DFT results

Formula	Space group	System	measured	Method	Remark	Result
MnRbSb	P4/nmm	-	ordered moment 4.22 μB (for Mn, at 9.9 K, by neutron diffraction)	WC	not the ground state	electronic DOS in a window of about ±0.2 eV centered on the Fermi energy 0.700 states/eV per atom; spin polarisation near the Fermi level -15.90 %; highest spin moment of any atom 3.639 μB; spin-orbit-induced magnetic anisotropy energy (positive for an easy axis) 0.114 meV per atom; volumetric magnetocrystalline anisotropy Kmc (positive for easy axis, negative for easy plane) 0.601 MJ/m³; atomic orbital magnetic moment (most magnetic element) 0.056 μB
GeSi₄C	Imm2	+1.6% uniaxial deformation along [010]	-	r²SCAN	-	electronic DOS in a window of about ±0.2 eV centered on the Fermi energy 0.015 states/eV per atom; E_strained − E_unstrained 3.043 meV per atom; tension-positive uniaxial stress 3.527 GPa
MoZr₄N₄	I4/m	-	-	SCAN	-	electronic DOS in a window of about ±0.2 eV centered on the Fermi energy 0.207 states/eV per atom
La₄PTe₂Se	P2/m	lattice fixed to that of La₄PTe₂S	-	BEEF-vdW	-	electronic DOS in a window of about ±0.2 eV centered on the Fermi energy 0.512 states/eV per atom